{"formula": "TiSrO3", "sg": "R-3", "observed": "TiSrO3 (cubic perovskite): smallest direct gap 3.75 eV (298 K, Gamma-Gamma)", "xc": "SOGGA", "calculated minimum direct energy gap [eV]": 3.725}
{"formula": "NiV2", "sg": "Fmmm", "case": "biaxially strained by +2% in the (010) plane, cell otherwise fixed", "xc": "PET-OMat-S (machine-learned potential)", "remark": "without LO-TO splitting", "maximum zone-center phonon frequency (no LO-TO splitting) [1/cm]": 255}
{"formula": "NbTaCSe2", "sg": "C2/m", "xc": "r²SCAN+D3(BJ)", "average DOS within approximately ±0.4 eV of the Fermi level [states/eV per atom]": 0.217, "frequency of the highest optical mode at Γ in the computed cell [1/cm]": 611.9, "ΔH_mix relative to Nb2CSe2 (R-3m) and Ta2CSe2 (R-3m) [meV per atom]": -2.054}
{"formula": "rutile GeO2", "sg": "P42/mnm", "observed": "formation enthalpy -580 kJ/mol, or -2 eV/atom (α, tetragonal)", "xc": "HSE06", "E_form [eV atom⁻¹]": -1.69}
{"formula": "TiSrF6", "sg": "R-3m", "xc": "HSE06", "remark": "without LO-TO splitting", "maximum zone-center phonon frequency (no LO-TO splitting) [1/cm]": 637}
{"formula": "Cr3Si-type AuV3", "case": "lattice parameters set to V3Ga values", "xc": "optB88-vdW", "average DOS within approximately ±0.2 eV of the Fermi level [states/eV per atom]": 1.682, "near-EF spin polarization [%]": 1.20, "largest atomic spin magnetic moment [Bohr magnetons]": 0.097}
{"formula": "CuBa4LiC2O10", "sg": "I-42m", "case": "uniaxially strained by +0.75% along [100]", "xc": "M06-2X", "calculated band-gap energy [eV]": 6.14}
{"formula": "PbZnSe2", "sg": "R3m", "xc": "HSE06", "calculated minimum direct energy gap [eV]": 1.851}
{"formula": "Ru2NbTa", "sg": "Imma", "xc": "r²SCAN", "average DOS within approximately ±0.4 eV of the Fermi level [states/eV per atom]": 0.842, "frequency of the highest optical mode at Γ in the computed cell [1/cm]": 234.7, "ΔH_mix relative to TaRu (Cmmm) and NbRu (Cmmm) [meV per atom]": 1.143}
{"formula": "In3NSb2", "sg": "P3m1", "xc": "PBEsol", "atomic volume [Å3/atom]": 27.5}
{"formula": "RbSbTe2", "sg": "R-3m", "xc": "LDA", "remark": "doubtful: it includes the strain energy of another functional's geometry", "E_form [eV atom⁻¹]": -0.50}
{"formula": "Sc2AlN3", "sg": "Immm", "xc": "HSE06", "calculated minimum direct energy gap [eV]": 2.882}
{"formula": "CuCo3NbTa", "sg": "R3m", "case": "biaxially strained by +3% in the (0001) plane, cell otherwise fixed", "xc": "r²SCAN", "average DOS within approximately ±0.2 eV of the Fermi level [states/eV per atom]": 1.052, "ΔE vs. the undeformed cell [meV per atom]": 36.95, "mean in-plane stress σ∥ (positive = tensile) [GPa]": 14.52}
{"formula": "RuMnYSi2", "sg": "I-4m2", "xc": "r²SCAN", "average DOS within approximately ±0.4 eV of the Fermi level [states/eV per atom]": 0.325, "near-EF spin polarization [%]": 16.16, "frequency of the highest optical mode at Γ in the computed cell [1/cm]": 407.5, "largest atomic spin magnetic moment [Bohr magnetons]": 3.103, "ΔH_mix relative to YMn2Si2 (I4/mmm) and YRu2Si2 (I4/mmm) [meV per atom]": -44.42}
{"formula": "Cu2Au3", "sg": "C2/m", "xc": "PBEsol", "E_form [eV atom⁻¹]": -0.03}
{"formula": "Mg2SiO4", "sg": "P-3m1", "case": "uniaxially strained by +1.2% along [1-100]", "observed": "unstrained Mg2SiO4 (Pnma): optical gap 8.4 eV (optical absorption and reflectivity)", "xc": "HSE06", "calculated band-gap energy [eV]": 6.63}